First-principles data

* L12 FeNi₃: HSE06 net spin moment 1.52 μ_B/atom; vs experimental value: saturation moment per atom = 1.2 μB (Cu3Au type, 0 K, ordered state)
* Ga₃AgSc₂ (space group P3m1): vdW-DF2 E_f -0.37 eV/atom
* BaMg2AgZn (space group I4mm): PBEsol N(E) within ~0.2 eV of EF 0.701 states/eV per atom, shear modulus (VRH average) 10.01 GPa, Hill Young's modulus EH 27.60 GPa, elastic modulus C11 42.06 GPa, elastic modulus C12 35.67 GPa, elastic modulus C13 34.38 GPa
* Ge₅SSeTe₃ (space group Cm), -1% biaxial strain in the (001) plane: PET-OMAD-S (machine-learned potential) strain energy 0.933 meV per atom, mean in-plane normal stress in the tension-positive convention -0.614 GPa
* CdMgSSe (space group R3m): PET-MAD-S 1.6 (machine-learned potential) atomic volume 25.7 A^3/atom
* AlInMgSe₃S (space group P1): optB88-vdW (remark: doubtful: it includes the strain energy of another functional's geometry) mixing energy relative to MgInAlSe₄ and MgInAlS₄ in the I-4 structure 2.738 meV per atom
* Zn₃MgO₄ (space group P-43m), -4.5% uniaxial strain along [001], other dimensions held: LDA theoretical min. direct gap 1.328 eV; vs experimental value: Zn3MgO4 (alloy, P63mc): band gap = 3.83 eV (film, optical absorption)
* La2MgZnN (space group P4/mmm), at 1.5 GPa: HSE06 (remark: without LO-TO splitting) ω_max(Γ) 537 1/cm
* Fe₂SrBaO₆ (space group Fm-3m): PBEsol B0 164 GPa
* AlGa₄N₅ (space group I-4): M06-2X theoretical E_gap 6.95 eV; vs experimental value: Al0.2Ga0.8N (alloy, P63mc): optical gap = 3.88 eV (film, n-type, on sapphire, from transmission cut-off near 320 nm, nominal composition, optical transmission)
* kesterite ZnCu₂GeTe₄, -1.5% biaxial strain in the (001) plane, other dimensions held: r2SCAN strain energy 4.774 meV per atom, mean in-plane normal stress in the tension-positive convention -1.942 GPa
* Cu₄Sc₃Y (space group P4/mmm), on the lattice of YSc3Pd4: AM05 N(E) within ~0.2 eV of EF 0.666 states/eV per atom
* NbTa₃Te₈ (space group R-3m): rVV10 N(E) within ~0.4 eV of EF 0.619 states/eV per atom, shear modulus (VRH average) 19.74 GPa, Hill Young's modulus EH 49.80 GPa, elastic modulus C11 87.44 GPa, elastic modulus C12 19.53 GPa, elastic modulus C13 14.66 GPa
* Bi₂Mn₂Ba (space group I4/mmm), at 0.5 GPa: HISS net spin moment 0.00 μ_B/atom
* RhPtMo₂ (space group Pmm2): r2SCAN E_f -0.29 eV/atom
* BeBa₂N₂ (space group I4/mmm): DD-RSH-CAM theoretical min. direct gap 2.139 eV
* FeOsRhGe (space group F-43m): PBEsol+DMFT theoretical E_gap 0.00 eV
* Mg₂Zr₃ (space group R-3m): EAM (force field) atomic volume 22.0 A^3/atom
* ZnAu (space group P-6m2), on the lattice of AuAl: PET-OMAD-S (machine-learned potential) lowest Γ-point phonon frequency excluding acoustic modes (imaginary reported as negative) 141.2 1/cm
* NbMg₄PN₆ (space group Cm), on the lattice of Mg4AsPN6: PBEsol lowest Γ-point phonon frequency excluding acoustic modes (imaginary reported as negative) 184.8 1/cm, average high-frequency dielectric constant 5.140, direction-averaged n(0) 2.267
* Ba2Ca3Ge (space group R-3m): PBEsol atomic volume 37.9 A^3/atom
* SnPbLa₂O₆ (space group R-3): r2SCAN (remark: without LO-TO splitting) ω_max(Γ) 610 1/cm
* Pb₅SnC₄Ge₂ (space group P1): LDA E_f 1.06 eV/atom
* Al₃InSc₄N₈ (space group R3m): r2SCAN lowest Γ-point phonon frequency excluding acoustic modes (imaginary reported as negative) 76.22 1/cm, orientation-averaged phonon thermal conductivity at room temperature 9.278 W/mK, κL (⊥ c, 300 K) 9.953 W/mK, average κL at room temperature (isotopically pure) 9.281 W/mK